Computed values

Compound; Space group; System; Method; Remark; Result; experiment
HgBr₂; P3m1; using the CdBr₂ cell parameters; MS2; -; theoretical band gap 1.96 eV; unstrained HgBr2 (Cmc21): band gap = 3.5 eV (end member of Hg(Br,I)2 series)
BaSrZn2In2; P-3m1; -; HSE12; -; theoretical band gap 0.00 eV; -
NaLaYAg; P4mm; -; PET-OMat-S (machine-learned potential); -; ΔHf -0.04 eV/atom; -
Hf₃Ru₆In₂Ga; Immm; -; HSE06; -; ΔHf -0.65 eV/atom; -
Pd₂AgSn; Fm3̄m; -; LDA; -; mean atomic volume 16.0 Å³ per atom; -
fluorite-type NiSi₂; -; biaxial ε∥ = -2.25%, (110) plane; CHGNet 0.3.0 (machine-learned potential); -; lowest zone-centre optic mode frequency (negative when imaginary) -88.76 cm-1; -
HfPdSi; P6̄m2; -; PET-OMAD-S (machine-learned potential); -; "modulus of rigidity (Hill average) 71.36 GPa; Young's modulus (Voigt–Reuss–Hill average) 186.2 GPa; elastic stiffness c11 289.1 GPa; elastic stiffness c12 139.9 GPa; elastic stiffness c13 115.2 GPa; elastic stiffness c33 174.5 GPa"; -
MgY₂GeN₄; I4̄2m; -; GW (G₀W₀@HSE06); -; theoretical direct band gap 3.396 eV; -
SbRh₃; Pm3̄m; biaxial ε∥ = +2.4%, (001) plane; HISS; -; mean atomic volume 15.1 Å³ per atom; -
BaAl₂Te₄; Cccm; -; MS-B86bl; doubtful: it includes the strain energy of another functional's geometry; ΔHf -0.96 eV/atom; -
Li6PN; P-6m2; 1 + 1 superlattice; PET-OMat-S+D3(BJ) (machine-learned potential); -; ΔHf -0.59 eV/atom; -
Cu₂Ag₂SnSb; P4mm; -; MACE-MPA-0 (machine-learned potential); -; lowest zone-centre optic mode frequency (negative when imaginary) 56.30 cm-1; -
Ga₃Pt₂; P3̄m1; -; GGA-PBEsol; -; mean atomic volume 16.3 Å³ per atom; volume = 15.95 Å³/atom (diffraction)
AgBS₂; P2₁; -; GGA-PBEsol; -; static dielectric constant 9.4; -
KNaLiAsS₄; I4̄; -; LDA; -; mean atomic volume 22.0 Å³ per atom; -
Nb3Al5; Cmmm; -; GGA-PBEsol; -; ΔHf -0.31 eV/atom; -
Co4Ni3Pt3Cu2; I4/mmm; -; EAM (force field); -; mean atomic volume 11.7 Å³ per atom; -
Ti2Pt2GePb; R3m; -; r²SCAN; -; ΔHf -0.78 eV/atom; -
Lu₃AgO₆; P1̄; -; GGA-PBEsol; -; mean atomic volume 12.6 Å³ per atom; -
AlB2-type ZrB₂; -; [0001], [11̄00] shear strain component = +4.5%; HISS; -; "DOS within ~0.2 eV of EF 0.081 states/eV per atom; elastic strain energy 18.57 meV atom⁻¹; shear component of the stress tensor 13.08 GPa"; -
Sc2AlTl; Fm-3m; -; LDA; -; ΔHf -0.39 eV/atom; -
BaCaTi₂O₆; R3; -; rigid-ion Morse (force field); -; "polycrystalline transverse sound velocity 3.479 km/s; Debye temperature ΘD from the average sound velocity 485.5 K"; -
Li₂Ca₂SbBi; P6̄m2; -; HSE06; -; "ρ 4.624 g/cc; ⟨dNN⟩ 2.940 Å; lattice constant a 4.734 Å; unit cell dimension c 7.861 Å; avg. NN distance at the Ca site (12 neighbors) 3.366 Å"; -
NaAg2InCl6; R3; -; r²SCAN+SOC; -; theoretical direct band gap 2.395 eV; -